Simulation summary

zirconium tantalum tungsten carbide (ZrTa3WC5) in Cm, -0.75% biaxial strain in the (010) plane / GGA-PBEsol / average volume per atom 11.0 Å³ per atom
B2AsSb in P3m1 / r²SCAN+rVV10 / average volume per atom 15.8 Å³ per atom
In6AlP4As3 in R3m / GGA-PBEsol / average volume per atom 25.8 Å³ per atom
hafnium zirconium niobium oxide (Hf2ZrNbO8) in Pmm2 / MACE-MPA-0 (machine-learned potential) / average volume per atom 11.3 Å³ per atom
Co2Ni2GeSi3 in Pm / GGA-PBE / average volume per atom 12.3 Å³ per atom
Rh4PAs in R-3m / PET-OMat-S (machine-learned potential) / average volume per atom 15.0 Å³ per atom
body-centered cubic gold / GGA-PBE / average volume per atom 18.0 Å³ per atom [experiment: Au (Fm-3m): volume = 16.96 Å³/atom (diffraction)]
Si2C3 in R3m, at 6 GPa / r²SCAN / average volume per atom 9.1 Å³ per atom
strontium zirconate in P4/mbm / vdW-DF-C09 / average volume per atom 13.9 Å³ per atom [experiment: SrZrO3 (Pnma): volume = 13.79 Å³/atom (diffraction)]
Pr3BePSe4 in P-43m / PET-OMat-S (machine-learned potential) / average volume per atom 28.1 Å³ per atom
tin lead germanide (SnPbGe2) in P-4m2 / SCAN / average volume per atom 29.8 Å³ per atom
In3GaAs2P2 in R3m / PET-OMAD-S (machine-learned potential) / average volume per atom 25.5 Å³ per atom